Calculated properties

At the vdW-DF-cx level, reedmergnerite (NaSi3BO8) shows an isotropic shear modulus of 46.3 GPa, an isotropic Young's modulus of 114 GPa, an isotropic Poisson's ratio of 0.230, an elastic constant C11 of 210 GPa, an elastic constant C12 of 10.3 GPa and an elastic constant C13 of 47.3 GPa.

Experiment gives Fe3Al (Fm-3m) a saturation moment per atom of 1.3 μB. According to optB86b-vdW, Fe3Al in Fm-3m has a magnetic moment of 1.5 μB/atom.

Measurements on Li2O (Fm-3m) find a volume of 8.23 Å³/atom (diffraction). At the DFT-PBE level, α-Li2O shows a volume of 8 Å³/atom.

At the OFR2 level, tetragonal Hf2Au in I4/mmm shows a formation energy of -0.4 eV/atom.

Measurements on CsHoZnTe3 (Cmcm) find a = 4.376, b = 16.721, c = 11.582 Å (153 K, X-ray diffraction, on the paper's own axes). At the r2SCAN0 level, CsHoZnTe3 in Cmcm shows a lattice constant a of 4.399 Å, a lattice constant b of 17.061 Å and a lattice constant c of 11.644 Å.

In the lab, GaS (P63/mmc) shows a = 3.586 Å (GaS type). According to revPBE+D3, beta-GaS in P63/mmc has a lattice constant a of 3.578 Å and a lattice constant c of 15.124 Å.

Measurements on LuPO4 (I41/amd) find a formation enthalpy of -1956 kJ/mol (powder, 298.15 K, oxide-melt solution calorimetry). At the DFT-HSE06 level, xenotime-type LuPO4 shows a formation energy of -3.1 eV/atom.

As measured, Mg (P63/mmc) has a C33 of 61.7 GPa (hcp, single crystal, 298 K), a C44 of 16.4 GPa (hcp, single crystal) and a C66 of 16.9 GPa (hexagonal, single crystal, 298 K). According to vdW-DF3-opt2, hcp Mg has an elastic constant C33 of 60.8 GPa, an elastic constant C44 of 16.5 GPa and an elastic constant C66 of 16.5 GPa.

At the PBE0 level, monoclinic Na2CdSnS4 in C2 (using the r2SCAN-rVV10 relaxed structure) shows a computed least direct gap of 3.65 eV.

At the vdW-DF-cx level, monazite-type EuPO4 shows a spin moment of Eu of 6.07 μB.

As measured, Ba3InS4Cl (I4/mcm) has a = 8.361, c = 14.381 Å (296 K, diffraction). According to PBE+D3, Ba3InS4Cl in I4/mcm has a lattice constant a of 8.303 Å and a lattice constant c of 14.403 Å.

At the rev-vdW-DF2 level, orthorhombic CsCuZrS3 in Cmcm shows a formation energy of -1.4 eV/atom.

As measured, SmNbO4 (C2/c) has a band gap of 4.95 eV (monoclinic fergusonite, powder, UV-vis diffuse reflectance). At the revPBE+D3 level, fergusonite SmNbO4 (remark: 4f levels left out) shows a computed least direct gap of 3.85 eV.

Measurements on Cs4PbBr6 (R-3c) find an optical gap of 3.6 eV (powder, 295 K, diffuse reflectance). According to PBE0, zero-dimensional perovskite Cs4PbBr6 in R-3c (on the r2SCAN+rVV10 structure) has a computed band gap of 5.4 eV.

At the MS2 level, MnP-type PdGe in Pnma shows a formation energy of -0.5 eV/atom.

In the lab, FeO (Fm-3m) shows an ordered moment of 4.03 μB (for Fe, for the composition Fe₀.₉₉O, at 8 K, by neutron diffraction, on a powder). At the optB88-vdW level, wüstite (FeO) shows a spin moment of Fe of 3.29 μB.

At the r2SCAN+rVV10, corrected for spin-orbit coupling level, rhombohedral Tl3AsSe3 in R3m shows a formation energy of -0.3 eV/atom.

Experiment gives RuSe2 (Pa-3) a volume of 17.41 Å³/atom (diffraction). At the HSE06+D3 level, cubic RuSe2 shows a volume of 17 Å³/atom.

According to rVV10, trippkeite (CuAs2O4) has a computed least direct gap of 1.02 eV.

When PbSe (Fm-3m) is measured, the refractive index is 4.54 (NaCl-type, at 6000 nm). According to DFT-PBE, rock-salt PbSe in Fm-3m (remark: of the electrons alone, at long wavelengths) has a refractive index of 4.49 and a birefringence of 0.000.

Measurements on PbS (Fm-3m) find a formation enthalpy of -100.4 kJ/mol (298 K). At the revPBE+D3 level, galena (PbS) in Fm-3m shows a formation energy of -0.6 eV/atom.

At the r2SCAN0 level, cubic EuRu4Sb12 in Im-3 shows a volume of 23 Å³/atom.

As measured, Ti3Ir (Pm-3n) has a volume of 15.64 Å³/atom (diffraction). According to MS2, A15 Ti3Ir in Pm-3n has a volume of 15 Å³/atom.

In the lab, NiP2 (C2/c) shows an optical gap of 0.73 eV (300 K, direct). According to PBEsol-1/2, monoclinic NiP2 (r2SCAN-optimized structure) has a computed least direct gap of 1.13 eV.